Simulation summary

hexagonal-diamond germanium, uniaxially strained by -2.25% along [11-20] by PET-OMAD-S (machine-learned potential) → energy relative to the unstrained structure 4.305 meV atom⁻¹, uniaxial stress (tension positive) -2.676 GPa
ordered Hg$_{0.8}$Mg$_{0.2}$Se$_{0.2}$Te$_{0.8}$ (No. 82) by r2SCAN → volumetric mass density 6.932 g/cm^3, mean NN distance 2.745 Å, length of lattice vector a 10.24 Å, lattice parameter c 6.475 Å, mean Mg-site bond distance (CN = 4) 2.788 Å
gallium(II) sulfide, two-dimensional (2D) nanosheet, fixed GaSe cell by LDA (remark: doubtful) → orientationally averaged effective hole mass (harmonic average) 1.816 m₀
LuMn$_{4}$Al$_{8}$ (No. 139), P = 2 GPa by PBEsol → average DOS within approximately ±0.4 eV of the Fermi level 0.640 states/eV per atom
Nb$_{6}$WC$_{2}$O$_{5}$ (No. 156) by revTPSS → computed band gap E$_{g}$ 0.00 eV
ordered InTe$_{0.5}$Se$_{0.25}$S$_{0.25}$ (No. 42), biaxially strained by +2% in the (010) plane, cell otherwise fixed by PBEsol → mean NN distance 2.837 Å, shortest Se nearest-neighbour distance 2.643 Å, distance from selenium to the furthest atom in its first coordination sphere 2.643 Å
Hf$_{8}$C$_{3}$N$_{3}$ (No. 8), Cm configuration, 67% heteroatomic pairs by SevenNet-0 (machine-learned potential) → Debye temperature from elastic wave velocities 360.9 K
Mn$_{2}$SnTiO$_{6}$ (No. 146) by PBEsol → volumetric mass density 5.512 g/cm^3, mean NN distance 1.991 Å, length of lattice vector a 5.228 Å, lattice parameter c 14.22 Å, mean Sn-site bond distance (CN = 6) 2.090 Å
ordered In$_{0.5}$Ga$_{0.5}$N (No. 156), +2% (0001) biaxial strain by HSE06@PBE → computed band gap E$_{g}$ 1.28 eV [observed: In0.5Ga0.5N (alloy, wurtzite, P63mc): band gap = 1.75 eV (film, 295 K, optical absorption)]
Mo$_{2}$PtAg (No. 25), uniaxially strained by +1% along [001] by PET-OMAD-S (machine-learned potential) → energy relative to the unstrained structure 1.373 meV atom⁻¹, uniaxial stress (tension positive) 2.901 GPa
C16 Zr$_{2}$Ni (No. 140), uniaxially strained by -4.5% along [100] by LDA → average DOS within approximately ±0.2 eV of the Fermi level 1.074 states/eV per atom
V$_{3}$PdHg$_{8}$ (No. 123) by optB86b-vdW → near-E$_{F}$ spin polarization 32.02 %, highest spin moment of any atom 2.660 Bohr magnetons
KRbInLiCl$_{6}$ (No. 216) by PET-OMat-S (machine-learned potential) → lowest q = 0 optical phonon frequency ν$_{opt}$ (minus sign if imaginary) -44.25 cm-1
Ag$_{2}$NiSn (No. 216) by PBEsol → volume per atom 16.1 Å³/atom
HfTiS2Se2, sheet, +2.4% uniaxial strain along a shortest lattice vector by r2SCAN → ionization potential 5.85 eV
ordered Sn$_{0.5}$Ge$_{0.5}$ (No. 186) by PBE → structural energy difference relative to the R-3m form -60.47 meV atom⁻¹